## Cd3Mg2S4Te (space group R3m)
r2SCAN results
electron effective mass: 0.19 m_e

## ordered Sn0.25Si0.75 (space group Pmma)
HSE06 results
average DOS within approximately ±0.2 eV of the Fermi level: 0.051 states/eV per atom

## S5 Sn4 (space group I4/m), ε_biax = +2.4% in the (110) plane
LDA results
cell volume per atom: 24.4 Å^3/atom

## F2 O1 Se1 (space group P1)
LDA results
computed direct band gap: 3.857 eV

## Al2 Ga1 In1 N4 (space group R-3m), [0001] axis strained uniaxially by -1%
r2SCAN results
remark: without LO-TO splitting
highest Γ-point phonon frequency: 755 cm^-1

## Be1 Cd3 S4 (space group I-42m)
r2SCAN results
remark: without LO-TO splitting
highest Γ-point phonon frequency: 486 cm^-1

## As1 Ga4 P1 Sb2 (space group Amm2)
r2SCAN results
formation energy per atom: -0.30 eV/atom

## Zr3Ti3MnCo2Pd3 (space group Cmm2)
HSE06 results
computed energy band gap: 0.00 eV

## Cd1 F6 Rb2 (space group Fm-3m)
PET-MAD-S 1.6 (machine-learned potential) results
cell volume per atom: 17.9 Å^3/atom

## Ag1 Al1 Te4 Zn2 (space group I-42m)
HISS results
cell volume per atom: 29.5 Å^3/atom

## Sc2TiO5 (space group Cmc21)
r²SCAN+rVV10 results
cell volume per atom: 12.4 Å^3/atom

## Br2 Cd1 Cl2 K2 (space group C2/m), ε_biax = -2.25% in the (001) plane, all other strains zero
HSE06 results
lowest ω_opt(Γ) (< 0 if imaginary): 50.81 cm^-1

## Ba1 Ni1 O2 S2 Sr2 (space group P1)
vdW-DF-cx results
largest atomic spin magnetic moment: 1.212 μ_B

## S2 Sb2 Te1 (space group R-3m)
rev-vdW-DF2 results
unit cell dimension a: 4.052 angstrom
unit-cell edge length c: 28.36 angstrom
ρ: 5.378 g/cm^3
mean nearest-neighbour distance: 2.798 angstrom
shortest distance between antimony and a neighbouring atom: 2.710 angstrom

## Al1 C4 Hf2 Ti1 (space group Pmmm)
PBEsol results
cell volume per atom: 11.2 Å^3/atom

## AlB2-type BaGa2
MS-B86bl results
average DOS within approximately ±0.4 eV of the Fermi level: 0.598 states/eV per atom

## Al3 B1 N2 P2 (space group P-4m2)
r2SCAN results
elastic stiffness constant C33: 228.6 GPa
elastic stiffness constant C44: 136.9 GPa
ν (Hill average): 0.228
empirical-model Hv: 15.79 GPa
polycrystalline longitudinal sound velocity: 10.05 km s⁻¹
transverse sound velocity v_t of the polycrystalline aggregate: 5.966 km s⁻¹

## Ca2AgGa (space group Fm-3m)
HSE06 results
computed energy band gap: 0.00 eV

## Mg1 O4 Ru1 (space group Pnc2), ε_biax = -0.8% in the (001) plane
r²SCAN-L results
average DOS within approximately ±0.4 eV of the Fermi level: 0.657 states/eV per atom
total energy per atom referenced to zero strain: 1.022 meV/atom
⟨σ_∥⟩ (tension positive): -1.783 GPa

## Ca2 Lu1 O6 W1 (space group C2/m), keeping the Sr2LuWO6 lattice
HISS results
average DOS within approximately ±0.2 eV of the Fermi level: 0.277 states/eV per atom

## cubic SrTiO3 (space group Pm-3m)
r²SCAN+D3(BJ) results
cell volume per atom: 11.8 Å^3/atom
expt.: volume = 11.91 Å³/atom (diffraction)

## Hf2 Ni1 Ru1 (space group P4/mmm)
PBEsol results
formation energy per atom: -0.57 eV/atom

## Na2TeO4 (space group I-42m)
HSE12s results
computed direct band gap: 5.294 eV

## InGaSSe (space group P63mc), +2.25% shear strain between [1-100] and [0001]
HISS results
computed energy band gap: 2.01 eV

## Ca1 Cr4 Mn1 Se8 (space group F-43m), [111] axis strained uniaxially by -1%
HSE06 results
remark: without LO-TO splitting
highest Γ-point phonon frequency: 292 cm^-1

## chalcopyrite AgAlS2 (space group I-42d), [001] axis strained uniaxially by -1%
DD-PBE0 results
computed direct band gap: 3.408 eV
expt.: unstrained AgAlS2 (I-42d): band gap = 3.13 eV (single crystal, room-temperature gap)

## Rh1 Ta5 (space group Cmmm)
PBEsol results
cell volume per atom: 16.8 Å^3/atom

## Br1 Cs1 I3 Pb1 Rb1 (space group Imm2)
PBE0 results
computed energy band gap: 2.96 eV

## La1 Ni4 Zn2 (space group I4/mmm)
HSE06 results
average DOS within approximately ±0.2 eV of the Fermi level: 0.426 states/eV per atom

## Cd2 O4 Si1 (space group I-42m)
HSE06 results
computed direct band gap: 4.063 eV

## C3 Nb2 W1 (space group Cm)
HSE06 results
computed energy band gap: 0.00 eV

## Cu4 O1 S3 (space group I-42m), at 5 GPa
TPSS results
average DOS within approximately ±0.2 eV of the Fermi level: 0.415 states/eV per atom